crystal & space group & system & theory & remark & result & expt. \\
\hline
MgZnZr$_6$O$_2$ (magnesium zinc zirconium oxide) & #225 & - & BEEF-vdW & - & bulk modulus 121 GPa & - \\
InGa3Sb4 & P-4m2 & - & PET-MAD-S 1.6 (machine-learned potential) & - & lowest optical phonon at the zone centre (negative if imaginary) 43.82 cm⁻¹; mean lattice thermal conductivity at 300 K 16.01 W/(m K); lattice thermal conductivity across the c axis at 300 K 17.59 W/(m K); lattice thermal conductivity along the c axis at 300 K 12.85 W/(m K); mean lattice thermal conductivity at 300 K with a single isotope of each element 16.18 W/(m K) & - \\
ZrGeTe & #129 & - & PBEsol & - & shear modulus (Hill average) 64.23 GPa; Young's modulus (Hill average) 158.8 GPa; elastic constant C11 166.6 GPa; elastic constant C12 70.66 GPa; elastic constant C13 72.77 GPa; elastic constant C33 139.5 GPa & - \\
AsFCl2 & Cm, #8 & - & HSE06+D3(BJ) & doubtful: it relaxed to a cell whose proportions differ from the given one's by over 8% & calculated smallest direct gap 5.298 eV; hole mass (harmonic mean over directions) 1.566 m_e; shear modulus (Hill average) 3.66 GPa; Young's modulus (Hill average) 9.40 GPa; Poisson's ratio (Hill average) 0.284 & - \\
PtZn$_3$ intermetallic & #187 & - & r²SCAN & - & density of states within about 0.2 eV of the Fermi level 0.344 states/eV per atom; mean Fermi velocity 8.033 10⁵ m/s; Drude plasma energy (mean over directions) 7.091 eV; Drude plasma energy (in the basal plane) 6.533 eV; Drude plasma energy (along c) 8.092 eV; resistivity times mean free path, ρλ (mean over directions) 9.806 10⁻¹⁶ Ω m² & - \\
CaPdF6 & Fm-3m & +3% biaxial strain in the (111) plane & PBEsol & - & volume 18 Å³ per atom & unstrained CaPdF6 (R-3): volume 14.18 Å³/atom (diffraction) \\
SrPtCu intermetallic & #187 & - & PBEsol & - & elastic constant C13 44.19 GPa; elastic constant C33 79.73 GPa; elastic constant C44 29.60 GPa; Drude plasma energy (mean over directions) 4.615 eV; Drude plasma energy (in the basal plane) 5.104 eV; Drude plasma energy (along c) 3.432 eV & - \\
Y$_6$Co$_4$NiPd intermetallic & #139 & - & optB88-vdW & - & density of states within about 0.4 eV of the Fermi level 0.625 states/eV per atom; spin polarisation near the Fermi level -3.02 %; largest spin moment on one atom 0.851 μB & - \\
Ca$_2$Y$_4$Pt$_5$Au intermetallic & #139 & - & r²SCAN & - & volume 22 Å³ per atom & - \\
wurtzite MgTe & #186 & uniaxially strained by -3% along [11$\bar{2}$0], zero transverse strain & LAK & - & energy relative to the unstrained cell 5.872 meV/atom; uniaxial stress, positive in tension -1.839 GPa & - \\
PdSi (palladium silicide) & #129 & - & PBEsol & - & volume 14 Å³ per atom & PdSi (Pnma): volume 14.51 Å³/atom (diffraction) \\
TiNbAl6 & P4/mmm & - & SevenNet-0 (machine-learned potential) & - & elastic constant C44 25.14 GPa; Poisson's ratio (Hill average) 0.387; longitudinal speed of sound in a polycrystal 6.137 km/s; transverse speed of sound in a polycrystal 2.638 km/s; elastic Debye temperature 352.4 K & - \\
Ti$_2$NSb & #194 & - & LDA & - & formation energy -1.3 eV per atom & - \\
Ta$_2$FeCoCu$_4$ intermetallic & #65 & - & PBEsol & - & formation energy 0.0 eV per atom & - \\
Mn$_2$SnSe$_4$ (manganese tin selenide) & #65 & at the lattice parameters of Mn$_2$SnS$_4$ & r²SCAN & - & density of states within about 0.2 eV of the Fermi level 0.123 states/eV per atom; largest spin moment on one atom 4.274 μB & - \\
CdHg$_2$ZnTe$_4$ (cadmium mercury zinc telluride) & #115 & -2% isotropic strain within the (110) plane & B1WC & - & calculated smallest direct gap 0.655 eV & - \\